First-principles data

formula	symmetry	case	experimental value	theory	remark	result
BCo2	I4/mcm	-	volume 8.85 Å³/atom (diffraction)	DFT (r2SCAN)	-	V/N 8.6 A^3/atom
CsMg6Ti11Cd3ZnB30	P3m1	-	-	DFT (r2SCAN)	-	V/N 10.6 A^3/atom
GaHfPd2	P63/mmc	(10-13) face	-	DFT-PBEsol	-	E_surf 1.81 J/m2
NbO6PtY	Pna21	-	-	DFT (r2SCAN)	-	compression modulus 184 GPa
NaNbTe2	P63/mmc	(10-10) surface	-	r2SCAN+rVV10	-	E_vac − EF 3.55 eV
GeSbTi	P4/nmm	-	-	DFT (r2SCAN)	-	computed electronic band gap 0.00 eV
BaZnSi	P-6m2	-	-	DFT (r2SCAN)	-	E_form -0.47 eV atom⁻¹
NaZr3Nb6N6S6	P-31m	-	-	DFT-PBEsol	-	compression modulus 77 GPa
Pt8Ru	P-31m	-	-	DFT (r2SCAN)	-	density ρ 20.13 g/cm3; decomposition energy (negative if stable) 11 meV/atom; cohesive energy Ec 5.75 eV atom⁻¹; density of states at the Fermi level 1.13 per eV per atom
K3La2Cd4As3Se4	P-3m1	(01-15) surface	-	DFT (r2SCAN)	-	E_surf 0.40 J/m2
GaLiO4Zn2	I-4	-	-	hybrid DFT (HSE06)	-	computed electronic band gap 3.61 eV
CuGeO3	Pmmn	-	-	r2SCAN+U+rVV10	-	largest atom-resolved magnetic moment 0.73 Bohr magnetons; net magnetization 0.00 T; ferromagnetic stabilization energy relative to the lowest competing magnetic order -14 meV per magnetic atom
Ca16La7BeSb8O48	P1	-	-	r2SCANh	the magnetic order is undecided	largest atom-resolved magnetic moment 0.52 Bohr magnetons
Ta4Rh3	P6/mmm	(10-13) surface	-	DFT (r2SCAN)	-	E_surf 2.47 J/m2
Bi6InMg8	R-3	(11-23) face	-	r2SCAN+rVV10	-	E_vac − EF 3.98 eV
S40Ti37	P-6m2	-	-	DFT (r2SCAN)	the magnetic order is undecided	largest atom-resolved magnetic moment 0.16 Bohr magnetons; net magnetization 0.02 T; abs(P(EF)) 16 %; ferromagnetic stabilization energy relative to the lowest competing magnetic order 3 meV per magnetic atom